Simulation summary

Within r2SCAN+rVV10, Hf2AlN MAX phase is found to have a V/N of 15.5 Å³/atom.
Within r2SCAN+U, ordered scheelite-type bismuth iron molybdate (temperature: 600) (remark: without scattering by spins) is found to have a largest principal value of the r2SCAN+U BTE lattice thermal conductivity tensor at 600 K of 1.32 W/m·K, an average lattice thermal conductivity of the isotopically pure crystal at 600 K (BTE, r2SCAN+U) of 1.11 W/m·K, a r2SCAN+U phonon thermal conductivity in the a direction at 600 K from Boltzmann transport theory of 1.14 W/m·K, a r2SCAN+U phonon thermal conductivity in the b direction at 600 K from the Boltzmann transport equation of 0.93 W/m·K and a lattice thermal conductivity along the c axis at 600 K (BTE, r2SCAN+U) of 1.31 W/m·K.
the yttrium molybdenum oxide Y6MoO12 (No. 148) was studied in HSE, where its V/N equals 13.4 Å³/atom.
Within HSE, ZnSiAsP (I212121) is found to have a calculated energy band gap of 1.81 eV.
TaAl intermetallic (No. 65) was studied in r²SCAN, where its rigidity modulus equals 67 GPa and its Young's modulus equals 178 GPa.
Within r²SCAN, the scandium niobium boride ScNbB3 (No. 63) is found to have an E_form of -0.87 eV atom⁻¹.
Within a fit to the RPA's screening (on r2SCAN's bands), Mg2ZnSe2S (No. 9) is found to have a screening wavenumber of 1.18 Å⁻¹.
Within r²SCAN, the zirconium germanide Zr2Ge (No. 140) is found to have a density of 7.05 g/cm^3, a ΔE vs. competing phases of -25 meV atom⁻¹, an E_coh per atom of 5.89 eV atom⁻¹ and a density of states at the Fermi energy of 0.46 per eV per atom.
Within r2SCAN+rVV10, cubic BaCl2 (Fm-3m) is found to have a density of 3.57 g/cm^3, a ΔE vs. competing phases of 15 meV atom⁻¹ and an E_coh per atom of 4.63 eV atom⁻¹. In the lab, BaCl2 (Pnma) shows a density of 3.9 g/cm³ (given as relative density) and a cohesive energy of 304.6 kcal/mol.
Within r²SCAN, Na2ZnSiTe4 (No. 121) is found to have a rigidity modulus of 8 GPa and a Young's modulus of 22 GPa.
the barium gadolinium iron oxide BaGdFe4O7 (No. 4) was studied in Boltzmann equation in r2SCAN+U, where its mean phonon Γ/ω at room temperature (r2SCAN+U BTE) equals 8.17 %.
Sn2P2Se6 (Pc) was studied in Boltzmann equation in r2SCAN+rVV10, where its proportion of κL due to wave-like phonon tunnelling at room temperature (Boltzmann equation, r2SCAN) equals 23.17 %, its max-to-min anisotropy ratio of the phonon thermal conductivity at room temperature from r²SCAN BTE calculations equals 1.27, its minimum over directions of the lattice thermal conductivity κl at room temperature from r2SCAN Boltzmann transport equals 0.52 W/m·K, its mean relative phonon linewidth at room temperature (BTE, r2SCAN) equals 4.31 % and its direction-averaged lattice contribution to the thermal conductivity at room temperature from Boltzmann transport theory at the r2SCAN level equals 0.60 W/m·K.
TiGeO4 (No. 65) was studied in r2SCAN+U+rVV10, where its net magnetic moment μ equals 0.00 μB per atom.
GdScO3 (Pnma) was studied in r²SCAN (remark: without LO-TO splitting), where its ω_max(Γ) equals 664 1/cm. Experiment gives GdScO3 (Pnma) a highest zone-centre phonon of 669 cm⁻¹ (single crystal, polarized Raman scattering at room temperature).
the rubidium copper antimonide Rb2CuSb (No. 63) was studied in r2SCAN+rVV10, where its rigidity modulus equals 7 GPa and its Young's modulus equals 19 GPa.
Hf4PdAg (P4/mmm) was studied in anisotropic Eliashberg theory in r2SCAN, where its Tc (anisotropic Eliashberg, r2SCAN) equals 2.2 K.
lacunar spinel AlV4S8 (No. 216) was studied in r²SCAN, where its net magnetic moment μ equals 0.38 μB per atom.
barium tritelluride (No. 113) was studied in HSEsol, where its calculated smallest valence-to-conduction band separation at the same k-point equals 1.55 eV, its density equals 6.37 g/cm^3 and its ΔE vs. competing phases equals -8 meV atom⁻¹.
Within r2SCAN+rVV10, the barium yttrium oxide Ba5YO6 (No. 12) is found to have an E_form of -2.93 eV atom⁻¹.
Within r²SCAN, the niobium gallium nitride Nb3GaN (No. 63) is found to have a rigidity modulus of 101 GPa and a Young's modulus of 263 GPa.
Within r²SCAN, a (130)-oriented surface of calcium bismuth oxide Ca2BiO4 (No. 55) is found to have an E_surf of 0.57 J/m2.
Within r2SCAN+U, NaVO2 (R-3m) (temperature: 300) is found to have a four-phonon contribution to the total scattering of heat-carrying phonons at room temperature (r2SCAN+U) of 5.55 % and a phonon mean free path at 50% cumulative lattice thermal conductivity at room temperature (BTE, r2SCAN+U) of 16.4 nm.
3R-lithium titanium disulfide (No. 166) was studied in r2SCAN+rVV10, where its E_form equals -1.64 eV atom⁻¹.
Within anisotropic Eliashberg theory in r2SCAN, La4B2N5 (No. 12) is found to have an anisotropic Eliashberg Tc (r2SCAN, with any spin-orbit correction) of 0.0 K.
Within r²SCAN, ZnGa4As4S (No. 160) is found to have an E_form of -0.54 eV atom⁻¹.
barium zinc divanadate (No. 14) was studied in r2SCAN+U, where its static dielectric constant κ equals 11.7.
Within r²SCAN, the (11-22) surface of LaPd5 (P6/mmm) is found to have an E_surf of 1.51 J/m2.
Au3In2Ga intermetallic (No. 63) was studied in r²SCAN, where its ρ(300 K) equals 16.5 micro-ohm cm.
InSbSe (No. 62) was studied in HSE, where its calculated smallest valence-to-conduction band separation at the same k-point equals 1.49 eV.
Within r²SCAN, a (111)-oriented surface of RuIn3 intermetallic (No. 136) (remark: may be polar) is found to have an E_surf of 1.09 J/m2.
Within r2SCAN+rVV10, δ-tripotassium hexafluoroaluminate(210) surface is found to have an E_surf of 0.52 J/m2.
The (110) surface of Mg2SnGeN4 (Pc) was studied in r²SCAN (remark: may be polar), where its E_surf equals 1.93 J/m2.